intermetallic MnAl (No. 221) by PBEsol -> atomic volume 12.4 Å³ per atom
Sc4PdNi2Cu (R-3m), -0.5% biaxial strain in the (10-10) plane by PBEsol -> atomic volume 16.0 Å³ per atom
TaNbCo6 (Fm-3m), +1% biaxial strain in the (110) plane by vdW-DF-cx -> atomic volume 11.7 Å³ per atom
EuIn2O4I (P4/mmm) by PBEsol -> atomic volume 17.0 Å³ per atom
V4Ni (C2/m) by r2SCAN -> atomic volume 12.6 Å³ per atom
CrB-type YGe (Cmcm) by HSE06 -> atomic volume 22.6 Å³ per atom
Hf2ZrTe5Se (No. 8) by HSE06+D3(BJ) -> atomic volume 27.5 Å³ per atom
intermetallic Ti3Nb3W2Al4 (No. 139) by HSE12s -> atomic volume 16.3 Å³ per atom
MoWSe2Te2 (No. 156) by SCAN+rVV10 -> atomic volume 22.8 Å³ per atom
zinc cadmium tin oxide ZnCdSn3O8 (No. 8) by AM05 -> atomic volume 13.2 Å³ per atom
BeMg3Se2Te2 (Pmm2) by r2SCAN -> atomic volume 27.2 Å³ per atom
CaZn3Se4 (P-43m) by r2SCAN -> atomic volume 25.6 Å³ per atom
iron sulfide FeS (No. 129), uniaxial strain ε = -2% along [100] by LDA -> atomic volume 14.9 Å³ per atom; vs expt.: unstrained FeS (P4/nmm): volume 17.03 Å³/atom (298 K, diffraction)
WTiSe3Te (No. 156) by r2SCAN+D3(BJ) -> atomic volume 22.3 Å³ per atom
BaSr2NiO4 (C2/c) by r2SCAN50 -> atomic volume 16.3 Å³ per atom
Be2Zn2STe3 (No. 25) by PET-MAD-S 1.6 (machine-learned potential) -> atomic volume 23.2 Å³ per atom